{"formula": "trigonal Al6P2As3Sb", "sg": "No. 156", "xc": "PBEsol", "volume [Å³ per atom]": 23.0}
{"formula": "cubic V2MoRh", "sg": "No. 225", "xc": "HSE06", "volume [Å³ per atom]": 13.6}
{"formula": "monoclinic Ca9Te2Se", "sg": "No. 12", "xc": "BEEF-vdW", "volume [Å³ per atom]": 39.6}
{"formula": "orthorhombic CdHg3ZnSe5", "sg": "No. 44", "case": "P = 4 GPa", "xc": "PET-OMAD-S (machine-learned potential)", "volume [Å³ per atom]": 25.5}
{"formula": "PdAu3", "sg": "I4/mmm", "xc": "r2SCAN", "volume [Å³ per atom]": 16.8}
{"formula": "orthorhombic SrYAuS3", "sg": "No. 63", "xc": "r²SCAN+SOC", "volume [Å³ per atom]": 22.8}
{"formula": "rhombohedral Ge7Si5C2", "sg": "No. 160", "xc": "r2SCAN", "volume [Å³ per atom]": 18.7}
{"formula": "tetragonal CaSi2Al2", "sg": "No. 129", "xc": "r²SCAN+SOC", "volume [Å³ per atom]": 19.9, "lab value": "CaSi2Al2 (P-3m1): volume 21.11 Å³/atom (diffraction)"}
{"formula": "rhombohedral Sb6WO12", "sg": "No. 148", "xc": "r2SCAN", "remark": "doubtful: two programs disagree under PBEsol", "volume [Å³ per atom]": 16.6}
{"formula": "orthorhombic scandium monogermanide", "sg": "No. 63", "case": "+0.8% (001) biaxial strain", "xc": "r2SCAN", "volume [Å³ per atom]": 19.3}
{"formula": "InGa5P3Sb3", "sg": "P3m1", "case": "-1% biaxial strain in the (11-20) plane", "xc": "r²SCAN+D3(BJ)", "volume [Å³ per atom]": 24.6}
{"formula": "tetragonal Ti3Ir2Pt", "sg": "No. 123", "case": "-1.2% (001) biaxial strain", "xc": "PBEsol", "volume [Å³ per atom]": 14.6}
{"formula": "tetragonal CdSiBi2", "sg": "No. 122", "case": "uniaxial [100] strain of -1%", "xc": "LDA", "volume [Å³ per atom]": 31.9}
{"formula": "tetragonal YAgOSe", "sg": "No. 129", "xc": "r2SCAN", "volume [Å³ per atom]": 18.3}
{"formula": "tetragonal Ti2V2Ir", "sg": "No. 139", "xc": "PBEsol", "volume [Å³ per atom]": 14.1}
{"formula": "Mg3Cd3Se2Te4", "sg": "P3m1", "xc": "PET-MAD-S 1.6 (machine-learned potential)", "volume [Å³ per atom]": 31.9}